Computed values

compound	space group	lab value	method	atomic volume [Å³ per atom]
cubic PtSr<sub>2</sub>	Fm-3m, #225	-	r²SCAN+rVV10	32.5
tetragonal ThP<sub>2</sub>Se<sub>6</sub>	P4<sub>2</sub>/m, #84	-	r²SCAN+rVV10	29.0
stannite HgCu<sub>2</sub>GeS<sub>4</sub>	I-42m, #121	volume = 19.84 Å³/atom (diffraction)	r2SCAN meta-GGA	19.9
monoclinic Rb<sub>5</sub>As<sub>4</sub>	C2/m, #12	-	r2SCAN meta-GGA	36.1
CsYHgSe3	Cmcm	volume = 30.65 Å³/atom (153 K, diffraction)	r²SCAN+rVV10	30.9
Ga2GeS5	Cm	-	r2SCAN meta-GGA	22.1
trigonal BaTl<sub>2</sub>Se<sub>2</sub>	P-3m1, #164	-	r²SCAN+rVV10	34.5
RuPtBe2	Fm-3m	-	DFT (PBEsol)	10.8
rhombohedral Zr<sub>2</sub>B<sub>2</sub>S	R-3m, #166	-	DFT (PBEsol)	12.9
trigonal HgCsCl<sub>3</sub>	P3<sub>2</sub>21, #154	HgCsCl3 (P21/c): volume = 31.11 Å³/atom (diffraction)	r²SCAN+rVV10	30.8
monoclinic AuKBr<sub>3</sub>	C2/m, #12	-	r²SCAN+rVV10	31.3
orthorhombic NbON	Pmmn, #59	NbON (P21/c): volume = 10.65 Å³/atom (diffraction)	r²SCAN+D4	12.0